rhombohedral Al2GaInO6 (space group R3), -1% uniaxial strain along [0001] / r²SCAN+D3(BJ) / energy relative to the unstrained cell: 0.948 meV/atom / uniaxial stress, positive in tension: -3.133 GPa
Ge5Si7 (space group Cm), +1% biaxial strain in the (001) plane / Tersoff (force field) / energy relative to the unstrained cell: 1.987 meV/atom / mean in-plane stress, positive in tension: 1.517 GPa
tetragonal silver indium ditelluride (AgInTe2) (space group I-42d) / DFT (r2SCAN) / volume: 34 Å³/atom; vs observed: volume 33.02 Å³/atom (diffraction)
P-aurous bromide / PBE+D4 (remark: without LO-TO splitting) / highest zone-center phonon frequency: 240 cm-1
geikielite (magnesium titanium trioxide), +1% biaxial strain in the (0001) plane / DFT (PBE) / energy relative to the unstrained cell: 2.337 meV/atom / mean in-plane stress, positive in tension: 3.828 GPa
ScGe2SbTe5 (space group P3m1) / DFT (PBE) / mean electron effective mass: 0.26 m_e
boron antimonide (BSb), 2D slab, +3.6% biaxial strain in its plane / DFT (PBE) / electron affinity: 4.3 eV
Ta (space group Im-3m) / PBE+rVV10L / density of states within about 0.2 eV of the Fermi level: 1.338 states/eV per atom / mean Fermi velocity: 5.943 10⁵ m/s / shear modulus (Hill average): 67.93 GPa / Young's modulus (Hill average): 183.1 GPa / elastic constant C11: 272.4 GPa / elastic constant C12: 164.7 GPa; vs observed: shear modulus 69 GPa (0 K), Young's modulus 185.7 GPa (bcc), C11 261 GPa (cubic, single crystal, 298 K, adiabatic), C12 161 GPa (single crystal, 300 K)
tetragonal hafnium germanate (HfGeO4) (space group I4_1/a) / SevenNet-0+D3(BJ) (machine-learned potential) (remark: without LO-TO splitting) / highest zone-center phonon frequency: 743 cm-1
Li2CdSiSe4 (space group I-4) / DFT (PBE) / mean electron effective mass: 0.27 m_e
Cs2Pb2Cl3Br3 (space group Pmm2) / MS2 / hole mass (harmonic mean over directions): 0.187 m_e
orthorhombic Al3P2As (space group Imm2) / DFT (PBEsol) / hole mass (harmonic mean over directions): 0.308 m_e / shear modulus (Hill average): 43.65 GPa / Young's modulus (Hill average): 111.2 GPa / Poisson's ratio (Hill average): 0.274 / Vickers hardness (empirical estimate): 6.592 GPa
rhombohedral Ge3Hf3N8 (space group R3) / HSE06@PBE / calculated band gap: 2.3 eV
trigonal SnTi2CN2 (space group P3m1) / MACE-MPA-0 (machine-learned potential) / bulk modulus: 199 GPa
Pt2Mo-type Ni2V, +2% uniaxial strain along [100] / DFT (LDA) / density of states within about 0.2 eV of the Fermi level: 0.855 states/eV per atom / mean Fermi velocity: 3.429 10⁵ m/s
trigonal Hg3S2Te (space group P3m1) / Stillinger-Weber (force field) / bulk modulus: 56 GPa
hexagonal technetium mononitride (TcN) (space group P6_3/mmc), -1.2% biaxial strain in the (0001) plane / DFT (PBE) / strain normal to the (0001) plane: 1.284 %
orthorhombic MoTiHf2Si4 (space group Pmmm) / DFT (LDA) / calculated band gap: 0.0 eV
rhombohedral ordered CdS0.5Te0.5 (space group R3m) / DFT (PBEsol) / shear modulus (Hill average): 15.04 GPa / Young's modulus (Hill average): 40.91 GPa / elastic constant C11: 73.17 GPa / elastic constant C12: 37.08 GPa / elastic constant C13: 34.52 GPa / elastic constant C33: 80.20 GPa
CsCl-type MgAu, +1.2% uniaxial strain along [001] / DFT (PBE) / calculated band gap: 0.0 eV
NiAs-type CrSb (space group P63/mmc) / PET-OMat-S (machine-learned potential) / volume: 21 Å³/atom; vs observed: volume 19.88 Å³/atom (diffraction)
hexagonal ordered Hf0.5Zr0.5 (space group P-6m2), -1% biaxial strain in the (0001) plane / DFT (r2SCAN) / volume: 23 Å³/atom
trigonal Al2Ga3InN6 (space group P3m1) / PET-OMAD-S (machine-learned potential) / volume: 12 Å³/atom
NaLuTi2O6 (space group Amm2) / DFT (PBEsol) / calculated band gap: 2.4 eV
orthorhombic VBiAs2Br2 (space group Pmm2) / optB88-vdW / density of states within about 0.4 eV of the Fermi level: 0.433 states/eV per atom / largest spin moment on one atom: 2.368 μB
rhombohedral Pd4NaSb2 (space group R-3m) / DFT (PBEsol) / density of states within about 0.2 eV of the Fermi level: 0.500 states/eV per atom
Zr3MoN4 (space group Cmmm), +1.5% uniaxial strain along [010], other dimensions held / DFT (PBEsol) / mean distance to the nearest neighbour: 2.242 Å / shortest distance from N to its first shell of neighbours: 2.241 Å / longest distance from N to its first shell of neighbours: 2.299 Å
rhombohedral GaNi3Li2 (space group R-3m), +2% biaxial strain in the (10-10) plane / DFT (PBEsol) (remark: doubtful) / energy relative to the unstrained cell: 6.166 meV/atom
monoclinic Cd7SeSTe5 (space group Cm) / PET-MAD-S 1.6 (machine-learned potential) / formation energy: -0.6 eV/atom
fcc indium metal / DFT (PBE) / volume: 27 Å³/atom; vs observed: In (I4/mmm): volume 26.14 Å³/atom (diffraction)
IrCo3Si4 (space group R3), +1.5% shear strain between [0001] and [1-100] / MACE-MPA-0 (machine-learned potential) / energy relative to the unstrained cell: 0.943 meV/atom / shear stress: 1.761 GPa
sinoite (disilicon dinitride oxide), at 16 GPa / DFT (PBEsol) / lattice constant a: 8.548 Å / lattice constant b: 5.139 Å / lattice constant c: 4.673 Å / density: 3.242 g/cm³ / mean distance to the nearest neighbour: 1.652 Å / shortest distance from O to its first shell of neighbours: 1.620 Å; vs observed: Si2N2O (Cmc21): a = 8.891, b = 5.478, c = 4.83 Å (diffraction, on the paper's own axes); Si2N2O (Cmc21) at ambient pressure: density 2.8 g/cm³ (theoretical (fully dense) density)